{"formula": "KBa3O2", "sg": "Cmcm", "xc": "r2SCAN meta-GGA", "remark": "the magnetic order is undecided", "largest atomic moment [μB]": 0.04, "magnetisation [T]": 0.02, "size of the spin polarisation at Fermi level [%]": 7}
{"formula": "YZr5O12", "sg": "P1", "xc": "r2SCAN meta-GGA", "largest atomic moment [μB]": 0.46}
{"formula": "Na4Ca2O", "sg": "P-3m1", "xc": "r2SCAN meta-GGA", "remark": "the magnetic order is undecided", "largest atomic moment [μB]": 0.07, "magnetisation [T]": 0.05, "size of the spin polarisation at Fermi level [%]": 18}
{"formula": "Ba7Ca2Mn5O20", "sg": "R-3m", "xc": "r2SCAN+U", "remark": "the magnetic order is undecided", "largest atomic moment [μB]": 2.72, "magnetisation [T]": 0.02, "lead of parallel spins over the best other order [meV per magnetic atom]": -14}
{"formula": "Li2NbMoO6", "sg": "R3", "xc": "r2SCAN meta-GGA", "remark": "the magnetic order is undecided", "largest atomic moment [μB]": 0.46, "magnetisation [T]": 0.11, "size of the spin polarisation at Fermi level [%]": 100, "lead of parallel spins over the best other order [meV per magnetic atom]": 2}
{"formula": "CsTi3Te3", "sg": "P63/m", "xc": "r2SCAN+rVV10", "remark": "the magnetic order is undecided", "largest atomic moment [μB]": 1.30, "magnetisation [T]": 0.27, "size of the spin polarisation at Fermi level [%]": 100, "lead of parallel spins over the best other order [meV per magnetic atom]": 1}
{"formula": "MoF4", "sg": "Fdd2", "xc": "r2SCAN+U", "largest atomic moment [μB]": 0.99, "magnetisation [T]": 0.00, "lead of parallel spins over the best other order [meV per magnetic atom]": -21}
{"formula": "FeSb2", "sg": "Pnnm", "xc": "r2SCAN meta-GGA", "largest atomic moment [μB]": 2.03, "magnetisation [T]": 0.00, "size of the spin polarisation at Fermi level [%]": 0.00}
{"formula": "Cs3KFeCrO8", "sg": "P3m1", "xc": "r2SCAN+U", "remark": "the magnetic order is undecided", "largest atomic moment [μB]": 1.41, "magnetisation [T]": 0.00, "lead of parallel spins over the best other order [meV per magnetic atom]": 0.0}
{"formula": "Zr2MnNiPt2Sb3", "sg": "Imm2", "xc": "r2SCAN meta-GGA", "largest atomic moment [μB]": 4.22, "magnetisation [T]": 0.00, "size of the spin polarisation at Fermi level [%]": 0.00, "lead of parallel spins over the best other order [meV per magnetic atom]": -7}
{"formula": "KCr3S3", "sg": "P63/m", "xc": "r2SCAN meta-GGA", "largest atomic moment [μB]": 3.05, "magnetisation [T]": 0.00, "lead of parallel spins over the best other order [meV per magnetic atom]": -353}
{"formula": "MnAl2Sb2Te", "sg": "P3m1", "xc": "r2SCAN+rVV10", "largest atomic moment [μB]": 4.34, "magnetisation [T]": 0.00, "lead of parallel spins over the best other order [meV per magnetic atom]": -60}
{"formula": "NiMnO2F2", "sg": "P2/c", "xc": "r2SCAN+U", "largest atomic moment [μB]": 2.51, "magnetisation [T]": 0.00, "lead of parallel spins over the best other order [meV per magnetic atom]": -18}
{"formula": "TiAuAl", "sg": "P63/mmc", "xc": "r2SCAN meta-GGA", "largest atomic moment [μB]": 0.81, "magnetisation [T]": 0.00, "size of the spin polarisation at Fermi level [%]": 0.00, "lead of parallel spins over the best other order [meV per magnetic atom]": -13}
{"formula": "TiW", "sg": "Fd-3m", "xc": "r2SCAN meta-GGA", "largest atomic moment [μB]": 0.66, "magnetisation [T]": 0.30, "size of the spin polarisation at Fermi level [%]": 23, "lead of parallel spins over the best other order [meV per magnetic atom]": 7}
{"formula": "Gd2Sn2O7", "sg": "Fd-3m", "experimental value": "ordered moment = 6 μB (pyrochlore, for Gd, 0.1 K, powder neutron diffraction)", "xc": "r2SCAN meta-GGA", "largest atomic moment [μB]": 6.85, "magnetisation [T]": 0.00, "lead of parallel spins over the best other order [meV per magnetic atom]": -3}
{"formula": "GdYH2O2", "sg": "Pmc21", "xc": "r2SCAN meta-GGA", "largest atomic moment [μB]": 6.85, "magnetisation [T]": 0.00, "lead of parallel spins over the best other order [meV per magnetic atom]": -3}
{"formula": "ScTi2B2N2", "sg": "P-6m2", "xc": "r2SCAN meta-GGA", "remark": "the magnetic order is undecided", "largest atomic moment [μB]": 0.43, "magnetisation [T]": 0.07, "size of the spin polarisation at Fermi level [%]": 30, "lead of parallel spins over the best other order [meV per magnetic atom]": 0.0}
{"formula": "NiNbSbO6", "sg": "P-421m", "xc": "r2SCAN+U", "largest atomic moment [μB]": 1.71, "magnetisation [T]": 0.00, "lead of parallel spins over the best other order [meV per magnetic atom]": -4}
{"formula": "Ba2CuO3", "sg": "Cmcm", "xc": "r2SCAN+U", "largest atomic moment [μB]": 0.54, "magnetisation [T]": 0.00, "lead of parallel spins over the best other order [meV per magnetic atom]": -90}
{"formula": "ZnCoS2", "sg": "Pmc21", "xc": "r2SCAN+rVV10", "largest atomic moment [μB]": 2.25, "magnetisation [T]": 0.00, "lead of parallel spins over the best other order [meV per magnetic atom]": -118}
{"formula": "TiMn", "sg": "Pm-3m", "xc": "r2SCAN meta-GGA", "remark": "the magnetic order is undecided", "largest atomic moment [μB]": 2.53, "magnetisation [T]": 0.40, "size of the spin polarisation at Fermi level [%]": 76, "lead of parallel spins over the best other order [meV per magnetic atom]": 1}
{"formula": "Fe2Ga5Ge", "sg": "P-1", "xc": "r2SCAN meta-GGA", "largest atomic moment [μB]": 2.31, "magnetisation [T]": 0.00, "size of the spin polarisation at Fermi level [%]": 0.00}
{"formula": "Li3Mn4CoNi4Si4", "sg": "P-43m", "xc": "r2SCAN meta-GGA", "largest atomic moment [μB]": 3.61, "magnetisation [T]": 1.13, "size of the spin polarisation at Fermi level [%]": 100, "lead of parallel spins over the best other order [meV per magnetic atom]": 61}
{"formula": "YScH", "sg": "P63/mmc", "xc": "r2SCAN meta-GGA", "remark": "the magnetic order is undecided", "largest atomic moment [μB]": 0.36, "magnetisation [T]": 0.14, "size of the spin polarisation at Fermi level [%]": 11}
{"formula": "Ag4Mn3O8", "sg": "R32", "xc": "r2SCAN+U", "largest atomic moment [μB]": 2.67, "magnetisation [T]": 0.59, "lead of parallel spins over the best other order [meV per magnetic atom]": 5}
{"formula": "Ni4VO4(PO4)F2", "sg": "Cc", "xc": "r2SCAN+U", "largest atomic moment [μB]": 1.72, "magnetisation [T]": 0.00, "lead of parallel spins over the best other order [meV per magnetic atom]": -6}
{"formula": "BaPr5P4", "sg": "R-3m", "xc": "r2SCAN+rVV10", "remark": "4f moments left out", "largest atomic moment [μB]": 0.21, "magnetisation [T]": 0.00, "size of the spin polarisation at Fermi level [%]": 0.00, "lead of parallel spins over the best other order [meV per magnetic atom]": -10}
{"formula": "Ir2MnSi", "sg": "I4/mmm", "xc": "r2SCAN meta-GGA", "largest atomic moment [μB]": 3.68, "magnetisation [T]": 0.00, "size of the spin polarisation at Fermi level [%]": 0.00, "lead of parallel spins over the best other order [meV per magnetic atom]": -15}
{"formula": "Cu2Pd3O5", "sg": "Cccm", "xc": "r2SCAN+U", "largest atomic moment [μB]": 0.64, "magnetisation [T]": 0.00, "lead of parallel spins over the best other order [meV per magnetic atom]": -34}
{"formula": "CuBeSe2", "sg": "I-42d", "xc": "r2SCAN meta-GGA", "remark": "the magnetic order is undecided", "largest atomic moment [μB]": 0.12, "magnetisation [T]": 0.05, "size of the spin polarisation at Fermi level [%]": 8, "lead of parallel spins over the best other order [meV per magnetic atom]": 2}
{"formula": "CuPd3O4", "sg": "Cmmm", "xc": "r2SCAN+U", "largest atomic moment [μB]": 0.59, "magnetisation [T]": 0.00, "size of the spin polarisation at Fermi level [%]": 0.00, "lead of parallel spins over the best other order [meV per magnetic atom]": -9}